Ga3Al3Sb2PAs3 (No. 8), -3% axial strain in the [100] direction by r2SCAN -> calculated smallest valence-to-conduction band gap at the same k-point 1.392 eV
LaMoN3 (No. 11), (001) biaxial strain, ε = -2% by HSE06 -> calculated smallest valence-to-conduction band gap at the same k-point 2.287 eV
Ga4Al3P2As5 (No. 44) by PBEsol -> calculated smallest valence-to-conduction band gap at the same k-point 1.218 eV
KCaHgSb (P-43m) by HSE06 -> calculated smallest valence-to-conduction band gap at the same k-point 1.431 eV, hole effective mass (harmonic mean over directions) 0.382 m₀
Pb4Cd2Te5Se (No. 12) by r2SCAN -> calculated smallest valence-to-conduction band gap at the same k-point 0.548 eV
delafossite ScCuO2 (No. 166), (0001) biaxial strain, ε = +3% by GW (G0W0@r2SCAN) -> calculated smallest valence-to-conduction band gap at the same k-point 3.445 eV; vs experiment: unstrained ScCuO2 (3-layer polytype, R-3m): optical gap 3.88 eV (powder, UV-vis absorption spectra)
LaCuO3 (Ama2) by r2SCAN0 -> calculated smallest valence-to-conduction band gap at the same k-point 3.495 eV
Ge5Si2 (R3m), at 6 GPa by GFN1-xTB (tight binding) (remark: doubtful: the gap is so narrow that the bands may be crossed or inverted) -> calculated smallest valence-to-conduction band gap at the same k-point 0.350 eV
ScGe2SbTe5 (No. 156), (0001) biaxial strain, ε = -1% by M11 -> calculated smallest valence-to-conduction band gap at the same k-point 3.801 eV
HfZrSi4C6 (No. 8), (001) biaxial strain, ε = +2% by GW (G0W0@r2SCAN) -> calculated smallest valence-to-conduction band gap at the same k-point 1.038 eV
Mg2Hg2ZnSe5 (No. 160) by HSE06 -> calculated smallest valence-to-conduction band gap at the same k-point 0.941 eV
CaZrWO6 (No. 149) by DD-r2SCANH -> calculated smallest valence-to-conduction band gap at the same k-point 5.854 eV
C2H5N11O2 (P-1), at 1.5 GPa by PBEsol -> calculated smallest valence-to-conduction band gap at the same k-point 1.869 eV
GaSeF (C2/m) by r2SCAN -> calculated smallest valence-to-conduction band gap at the same k-point 2.510 eV
Ca2MgTe3 (Immm) by PBEsol -> calculated smallest valence-to-conduction band gap at the same k-point 1.913 eV
CaPb2S3 (I4/mmm) by r2SCAN -> calculated smallest valence-to-conduction band gap at the same k-point 1.422 eV